Computed values

EuScIr4 [F-43m] by r²SCAN → formation enthalpy -0.7 eV per atom
cesium chromate [#11] by r²SCAN → calculated minimum direct band gap 3.66 eV
Eu2PO3N [#12] by r2SCAN+rVV10 → volume per atom 13 Å^3/atom
Mg4Se3 [#215] by r2SCANh → calculated minimum direct band gap 1.24 eV, density 2.98 g/cm^3, E_compound − E_competing phases 227 meV per atom
BaMgSnS4 [#82] by PBE → volume per atom 29 Å^3/atom
ScZrFe4 [#216] by r²SCAN → formation enthalpy -0.2 eV per atom
GdMnBr [#164] by PBE → maximum local magnetic moment 6.99 μB, spontaneous magnetization 0.00 T, absolute DOS spin polarization at EF 0.0 %, energy gain of the FM state over the most stable alternative spin configuration -2 meV per magnetic atom
CoAlF6 [#2] by r2SCAN+U → density 3.71 g/cm^3
molybdenum oxytetrachloride [#79] by r2SCAN+rVV10 → net magnetic moment μ 0.0 μB/atom
NaLiCrO4 [Cmcm] by PBE → volume per atom 13 Å^3/atom
silica [#148] by HSE06 → calculated minimum direct band gap 7.57 eV [experiment: SiO2 (P42/mnm): optical gap = 8.75 eV (single crystal, 290 K, optical absorption threshold)]
RbNa3Th2F12 [#143] by r²SCAN → formation enthalpy -3.8 eV per atom
TiNiSb [#216] by PBE → volume per atom 18 Å^3/atom [experiment: volume = 16.87 Å³/atom (diffraction)]
MgAl2C2 [P63/mmc] by r²SCAN → volume per atom 12 Å^3/atom [experiment: MgAl2C2 (P-3m1): volume = 11.49 Å³/atom (298 K, diffraction)]
Pa3NbS4 [R-3m] by r²SCAN → formation enthalpy -1.5 eV per atom
AgHgSI [#19] by HSE06 → calculated band gap 2.5 eV
RuRhSiAs [#31] by PBEsol → volume per atom 14 Å^3/atom
KMo3As3 [#176] by r2SCAN+rVV10 → net magnetic moment μ 0.0 μB/atom
Sr2CrSbO6 [C2/m] by spin-polarised G₀W₀@r2SCAN (with PBEsol+U's spin-orbit coupling added) → energy separation between spin-up and spin-down conduction band minima from single-shot GW on r2SCAN with SOC 0.00 eV, fundamental gap from one-shot GW on top of r2SCAN with SOC included 3.43 eV, E(lowest empty d) − E_CBM (G₀W₀/r²SCAN + SOC) 0.00 eV
K2Fe4O7 [P-31m] by r2SCAN+U → formation enthalpy -1.8 eV per atom
Rb3I2 [R32] by HSE06 → calculated minimum direct band gap 0.33 eV
(C2H4O)2(Cl2) [#2] by r2SCAN+D4 → calculated minimum direct band gap 3.24 eV
bismuth oxide [#167] by r2SCAN+rVV10 → net magnetic moment μ 0.0 μB/atom
CuHgSeBr [#51] by r2SCAN+D4 → net magnetic moment μ 0.0 μB/atom
V3AsCl3 [#166] by r²SCAN → volume per atom 20 Å^3/atom
NaYHf2O6 [Imm2] by r²SCAN → formation enthalpy -3.5 eV per atom
LaFe2AsF4 [#12] by r2SCAN+U → maximum local magnetic moment 3.20 μB, spontaneous magnetization 0.00 T, energy gain of the FM state over the most stable alternative spin configuration -95.1 meV per magnetic atom
Fe2TeO6 [P42/mnm] by r²SCAN → volume per atom 11 Å^3/atom [experiment: volume = 10.69 Å³/atom (diffraction)]
BaMnS6 [#148] by r²SCAN → density 3.61 g/cm^3, E_compound − E_competing phases 36 meV per atom, E_coh 3.77 eV per atom
Na2Li4S3 [#139] by r2SCAN+rVV10 → calculated minimum direct band gap 4.08 eV
BaLuHgF7 [#107] by r²SCAN → calculated band gap 3.3 eV
L10 NiPd [P4/mmm], transition: Curie by PBE linear response, mean field → mean-field TC from linear-response exchange parameters 493 K